Calculated properties

formula	symmetry	case	method	result	experiment
Al2AsP	R3m	+1.5% equibiaxial strain in (11-20), other strain components zero	SevenNet-0+D3(BJ) (machine-learned potential)	E_strain 5.690 meV per atom; average in-plane stress (σxx + σyy)/2 (tensile > 0) 2.758 GPa	-
Cu3BiPAs2	P-6m2	-	LDA	computed bandgap energy 0.00 eV	-
YPtMg	P-62m	-	WC	atomic volume 20.8 Å^3/atom	-
Sn3GeSi2	P3m1	(10-10) in-plane biaxial strain of +0.5%	SevenNet-l3i5 (machine-learned potential)	atomic volume 28.5 Å^3/atom	-
TaNbAsP	Pmm2	+1.6% strain along [010], no Poisson relaxation	GGA-PBEsol	mean NN distance 2.551 Å; shortest bond length from P to its first coordination sphere 2.519 Å; maximum first-shell bond length around phosphorus 2.565 Å	-
intermetallic NaSn3	Pm-3m	uniaxial [001] strain of -1.2%	r²SCAN	atomic volume 26.0 Å^3/atom	-
CaMn2PAs	P3m1	external pressure of 8 GPa	r2SCAN+rVV10	net magnetic moment μ 0.00 μB/atom	-
magnesium cadmium zinc oxide (Mg2CdZnO4)	R3m	-	WC	ΔHf -2.09 eV/atom	-
tetragonal HfO2	-	(001) in-plane biaxial strain of +2%	GGA-PBE	atomic volume 11.7 Å^3/atom	unstrained HfO2 (P21/c): volume = 11.53 Å³/atom (diffraction)
strontium telluride (SrTe2)	Pa-3	-	GGA-PBE	incompressibility 25 GPa	-
tantalum chromium nitride (TaCrN2)	P4/mmm	+4.5% equibiaxial strain in (001), other strain components zero	SevenNet-l3i5 (machine-learned potential)	E_strain 64.57 meV per atom; average in-plane stress (σxx + σyy)/2 (tensile > 0) 20.66 GPa	-
NaCl-type AgCl	-	-	PBE+D3(BJ)	computed smallest direct gap 3.091 eV	smallest direct gap = 5.15 eV